First-principles data

AgCu$_2$Sn [#40] by PET-OMat-S (machine-learned potential) => shear modulus (Hill average) 13.24 GPa, Young's modulus (Hill average) 37.89 GPa
ordered Si$_{0.5}$Sn$_{0.5}$ [#216] by PET-OMAD-S (machine-learned potential) => bulk modulus 56 GPa
Ti2S3Se [Cm], sheet, 2 layers by PBE+rVV10L (remark: doubtful) => electron affinity 5.9 eV
ordered Ga$_{0.2}$Al$_{0.8}$Sb [#160], (11$\bar{2}$0) face, slab thickness = 4.4 Å by LDA => ionization potential 5.1 eV
ordered Si$_{0.5}$Ge$_{0.5}$ [#156], antimony substitutional on germanium (next to 4 Si), on 1 of 16 sublattice sites by PET-MAD-S 1.6 (machine-learned potential) => substitution energy 0.7 eV
MnP-type IrSi [#62], (001) face, slab thickness = 12.6 Å by LDA => work function 4.9 eV [expt.: IrSi (Pnma): work function = 5.08 eV (photoemission in UHV)]
FeB-type TiSi, (001) face, slab thickness = 9.9 Å by rev-vdW-DF2 => density of states within about 0.2 eV of the Fermi level 0.862 states/eV per atom
TiPtCuAl$_3$ [#38], (010) face, slab thickness = 5.5 Å by PBE => density of states within about 0.2 eV of the Fermi level 0.627 states/eV per atom
YGaO3 [C2/m], (001) surface, 18.1 Å film by PBEsol => mean distance to the nearest neighbour 1.929 Å, distance between the film's outermost nuclei 16.49 Å, shortest distance between two atoms 1.806 Å
Cu$_6$GaSn [#187], zinc substitutional on gallium, on 1 of 6 sublattice sites by PBEsol => substitution energy 0.2 eV
Y2ScInN4 [R-3m], (11-20) surface, 8.3 Å film by LDA => computed smallest direct gap 0.610 eV
Mo2Se3Te [Pmc21], sheet, 2 layers by PBE+D3(BJ) => cleavage energy 0.6 J/m2
rutile ZnF$_2$, (110) face, slab thickness = 10.0 Å by WC => electron affinity 4.9 eV
ordered AlP$_{0.2}$As$_{0.8}$ [#44], (100) face, slab thickness = 8.0 Å by PBE => electron affinity 4.2 eV
GeS, sheet by PBE => electron affinity 3.3 eV
Si$_4$C$_3$Ge [#215] by PBE => lattice constant a 4.698 Å
β-Ga$_2$Se$_3$, neutral gallium monovacancy (site 1 of 2), 30-atom host supercell, Ga-rich regime by AM05 (remark: doubtful: it includes the strain energy of another functional's geometry) => formation energy 2.8 eV
Ta$_2$Si [#140], (101) face, slab thickness = 3.9 Å by LDA => mean distance to the nearest neighbour 2.556 Å, distance between the film's outermost nuclei 2.359 Å, shortest distance between two atoms 2.484 Å
MgSnSSe [#160], (11$\bar{2}$0) face, slab thickness = 5.9 Å by vdW-DF2 (remark: doubtful: it includes the strain energy of another functional's geometry) => surface energy 0.3 J/m2
GaInAsBi [#156], (11$\bar{2}$0) face, slab thickness = 6.5 Å by PET-OMat-S (machine-learned potential) => surface energy 0.3 J/m2
CuGaS$_2$ [#31] by PBE => density of states within about 0.2 eV of the Fermi level 0.035 states/eV per atom
Na$_9$SbP$_2$ [#71] by PET-MAD-S 1.6 (machine-learned potential) => formation energy -0.5 eV/atom
ordered Sn$_{0.5}$Ge$_{0.5}$Se$_{1.5}$S$_{0.5}$, two-dimensional crystal by PBEsol => mean distance to the nearest neighbour 2.535 Å, height between the outermost atoms 3.148 Å, lattice constant a 7.291 Å, lattice constant b 12.65 Å, mean distance from Se to its 3 nearest neighbours 2.617 Å, mean distance from S to its 3 nearest neighbours 2.533 Å
1T-HfSe$_2$ [#164], two-dimensional crystal, 4L by rev-vdW-DF2 => hole mass (harmonic mean over directions) 0.177 m_e